Simulation summary

| crystal | symmetry | case | functional | remark | result | experiment |
|---|---|---|---|---|---|---|
| orthorhombic Ru₂CoY₂ | Immm | - | PBEsol | - | E_form -0.18 eV atom⁻¹ | - |
| TiV2Ga3 | Cmmm | - | MACE-MPA-0 (machine-learned potential) | - | atomic volume 14.6 A^3/atom | - |
| IrNiCu3Al5 | Cm | - | MS-PBEl | - | calculated VBM–CBM gap 0.00 eV | - |
| orthorhombic Bi₄Ba₅ | Cmce | - | r2SCAN | doubtful: the gap is so narrow that the bands may be inverted | hole eff. mass (directional harmonic avg.) 0.531 m_0 | - |
| monoclinic Zn₃MgPb₂S₆ | Pm | lattice parameters set to Cd₂MgZn₃S₆ values | PBE0-1/3 | - | calculated VBM–CBM gap 2.99 eV | - |
| rhombohedral ZrNiLa₂O₆ | R3̄ | - | r2SCAN | not the ground state | E_form -3.21 eV atom⁻¹ | - |
| RuCu3Al6 | P3m1 | - | PBEsol | - | C33 290.5 GPa; C44 73.77 GPa; Poisson's ratio (Voigt–Reuss–Hill average) 0.235; longitudinal acoustic velocity (polycrystalline average) 6.728 km/s; transverse acoustic velocity vT in polycrystalline form 3.961 km/s; Debye temperature from elastic constants 532.7 K | - |
| MgV2O6 | C2/m | - | r2SCAN | - | a-axis length 9.740 angstrom; length of lattice vector b 3.449 angstrom; unit-cell edge length c 7.011 angstrom; mean NN distance 1.737 angstrom | a = 9.296, b = 3.5, c = 6.741 Å (monoclinic brannerite-type, powder XRD, on the paper's own axes) |
| orthorhombic MoTeSe | Pmn2₁ | - | LDA | - | E_form -0.25 eV atom⁻¹ | - |
| In4GaAs3Sb2 | Imm2 | - | PET-OMat-S (machine-learned potential) | without LO-TO splitting | highest optical phonon frequency at Γ 160 cm^-1 | - |
| CdRhF6 | R-3 | - | HSE06 | - | net spin moment 0.12 μ_B/atom | - |
| trigonal manganese(II) perrhenate | P3̄m1 | +1% (0001) biaxial strain | PBEsol | not the ground state | net spin moment 0.45 μ_B/atom | - |
| cubic CuRbCs₂F₆ | Fm3̄m | - | r2SCAN | - | maximum spin magnetic moment on a single atom 1.154 μ_B | - |
| tetragonal Pd₄Fe | I4/m | 120° magnetic spiral | AM05 | - | net spin moment 0.00 μ_B/atom | - |
| trigonal CdLi₂STe | P3m1 | - | LDA | - | effective mass of electrons 0.16 m_0 | - |
| tetragonal Al₃Mn₂Ir | P4/mmm | - | optPBE-vdW | - | E_form -0.47 eV atom⁻¹ | - |